Computed values

Task: estimate the PBEsol result for a two-dimensional crystal of TaWS2Se2 (+1.6% uniaxial strain in its plane, at right angles to a shortest lattice vector).
Answer: resulting in-plane strain in the transverse direction -0.360 %

Task: estimate the PBEsol+U result for TiWO5 in No. 38 (-1.2% biaxial strain in the (010) plane).
Answer: mean density of states in a window of roughly ±0.2 eV centred on EF 0.083 states/eV per atom, total energy per atom referenced to zero strain 5.808 meV per atom and mean in-plane stress (negative in compression) -6.114 GPa

Task: estimate the PET-MAD-S 1.6+D3(BJ) (machine-learned potential) result for In4GaPSb4 in No. 8.
Answer: Hill-averaged shear modulus GH 23.65 GPa, Young's modulus E in the Hill approximation 61.08 GPa, Poisson's ratio νH in the Hill approximation 0.291, Vickers hardness predicted by an empirical model 3.571 GPa, longitudinal wave speed cL in a polycrystal 3.794 km/s and transverse elastic wave velocity in the polycrystal 2.058 km/s

Task: estimate the PBEsol result for TaVC in No. 156 (remark: doubtful: it includes the strain energy of another functional's geometry).
Answer: formation energy -0.54 eV per atom

Task: estimate the HSE06@PBE result for In2GaAlO6 in P-6m2 (+3% biaxial strain in the (11-20) plane).
Answer: calculated E_gap 2.83 eV

In experiments on RhFe (Pm-3m), a = 2.998 Å (cP2).
Q: What does PBEsol give for B2 RhFe in No. 221?
A: The crystal density is 10.12 g/cm^3, the mean nearest-neighbour (NN) spacing is 2.567 Å, the a-axis length is 2.964 Å and the ⟨dNN⟩ (Fe site, 8-fold coordination) is 2.567 Å.

Q: What does r2SCAN give for Ru4GeSi3 in No. 146 (-3% biaxial strain in the (0001) plane) (remark: doubtful: the gap is so narrow that the bands may be crossed or inverted)?
A: The calculated smallest valence-to-conduction band gap at the same k-point is 0.236 eV.

Task: estimate the GW (G₀W₀@PBE) result for AlAsO4 in No. 82 (on the lattice of AlPO4).
Answer: calculated E_gap 7.28 eV

Q: What does WC give for ZrMg in Pm-3m?
A: The mean density of states in a window of roughly ±0.2 eV centred on EF is 0.610 states/eV per atom, the mean carrier speed at the Fermi energy is 3.122 10⁵ m/s, the Hill-averaged shear modulus GH is 31.74 GPa, the Young's modulus E in the Hill approximation is 83.74 GPa, the elastic tensor component C11 is 89.98 GPa and the elastic tensor component C12 is 70.71 GPa.

Q: What does LDA give for Pb2ZrTiO6 in No. 160 (-0.5% biaxial strain in the (0001) plane)?
A: The me* is 1.25 m_e.

Q: What does PET-MAD-S 1.6 (machine-learned potential) give for VTaNbC3 in P-3m1 (P-3m1 order with 33% unlike pairs)?
A: The volume per atom is 10.5 Å³ per atom.

Task: estimate the revPBE+D3(BJ) result for LaLuO3 in No. 167.
Answer: me* 0.58 m_e

Task: estimate the PBE result for GeSiO4 in No. 5.
Answer: volume per atom 16.1 Å³ per atom

Q: What does r2SCAN give for Pt4GeSi3 in No. 26 (+1% uniaxial strain along [010])?
A: The distance from germanium to the furthest atom in its first coordination sphere is 2.936 Å and the avg. transverse strain εT is -0.337 %.

Task: estimate the LDA result for a two-dimensional crystal of InTe (+0.5% biaxial strain in its plane).
Answer: calculated smallest valence-to-conduction band gap at the same k-point 1.619 eV

Task: estimate the MACE-MPA-0+D3(BJ) (machine-learned potential) result for W3MoSe5Te3 in No. 6 (+1.8% shear strain between [010] and [001]).
Answer: total energy per atom referenced to zero strain 0.365 meV per atom and tangential stress 0.294 GPa

In the lab, LaNbO4 (monoclinic fergusonite, C2/c) shows a band gap of 4.35 eV (powder, UV-vis diffuse reflectance).
Q: What does HSE06@PBE give for LaNbO4 in I41/a?
A: The calculated E_gap is 6.18 eV.

Q: What does PBE give for AgGaSeTe in No. 123?
A: The mean density of states in a window of roughly ±0.2 eV centred on EF is 0.439 states/eV per atom and the mean carrier speed at the Fermi energy is 7.941 10⁵ m/s.

Task: estimate the LAK result for GeSi9 in No. 119 (remark: doubtful: it includes the strain energy of another functional's geometry).
Answer: formation energy 0.01 eV per atom

Q: What does SevenNet-l3i5 (machine-learned potential) give for InAlPAs in No. 160 (-1% biaxial strain in the (0001) plane) (remark: without LO-TO splitting)?
A: The top zone-centre optical mode is 370 cm^-1.

Task: estimate the PET-OMat-S (machine-learned potential) result for Mn6In2CN in P4/mmm (remark: without LO-TO splitting).
Answer: top zone-centre optical mode 587 cm^-1

Task: estimate the PBE result for Ti2Pt2GeSi in No. 160 (+0.8% biaxial strain in the (0001) plane).
Answer: a-axis length 4.235 Å, unit-cell parameter c 20.48 Å, crystal density 9.183 g/cm^3, mean nearest-neighbour (NN) spacing 2.553 Å, min. Si–1NN distance 2.532 Å and distance from silicon to the furthest atom in its first coordination sphere 2.574 Å

When unstrained RbTaO3 (C2/m) is measured, the volume is 16.53 Å³/atom (diffraction).
Q: What does PBEsol give for monoclinic RbTaO3 in No. 12 (+2.4% uniaxial strain along [010])?
A: The volume per atom is 16.7 Å³ per atom.

Task: estimate the vdW-DF-cx result for AlB2-type NbB2 (-2.4% biaxial strain in the (0001) plane).
Answer: mean density of states in a window of roughly ±0.2 eV centred on EF 0.347 states/eV per atom and mean carrier speed at the Fermi energy 8.418 10⁵ m/s

Task: estimate the PET-OMAD-S (machine-learned potential) result for Sc2Ru2GeSi in No. 31 (remark: without LO-TO splitting).
Answer: top zone-centre optical mode 367 cm^-1

When Cs2AgTaS4 (Fddd) is measured, a = 5.976, b = 14.098, c = 24.61 Å (diffraction, on the paper's own axes).
Task: estimate the PBEsol result for Cs2AgTaS4 in No. 70.
Answer: a-axis length 5.877 Å, cell length b 14.07 Å, unit-cell parameter c 24.41 Å, crystal density 4.494 g/cm^3, mean nearest-neighbour (NN) spacing 2.626 Å and min. S–1NN distance 2.288 Å

Q: What does PBEsol+U give for Sr3Zr2O7 in No. 139 (on the lattice of Sr3Ti2O7)?
A: The calculated smallest valence-to-conduction band gap at the same k-point is 3.419 eV.

When Cu2ZnGeSe4 (I-42m) is measured, the volume is 21.73 Å³/atom (diffraction).
Task: estimate the PBEsol result for stannite Cu2ZnGeSe4.
Answer: volume per atom 21.5 Å³ per atom

Task: estimate the PBE+D3(BJ) result for AuInBr4 in No. 166.
Answer: mean density of states in a window of roughly ±0.4 eV centred on EF 0.928 states/eV per atom

Q: What does PBE give for CaAl2HfO6 in No. 44?
A: The crystal density is 5.998 g/cm^3, the mean nearest-neighbour (NN) spacing is 1.951 Å, the a-axis length is 5.271 Å, the cell length b is 7.495 Å, the unit-cell parameter c is 5.165 Å and the ⟨dNN⟩ (Ca site, 12-fold coordination) is 2.662 Å.

Task: estimate the PBE result for LaAg3Si2 in No. 191 (on the lattice of LaRu3Si2).
Answer: mean nearest-neighbour (NN) spacing 2.581 Å and ⟨dNN⟩ (Ag site, 4-fold coordination) 2.440 Å

Task: estimate the MACE-MPA-0 (machine-learned potential) result for LaCu3S3 in No. 148 (remark: without LO-TO splitting).
Answer: top zone-centre optical mode 299 cm^-1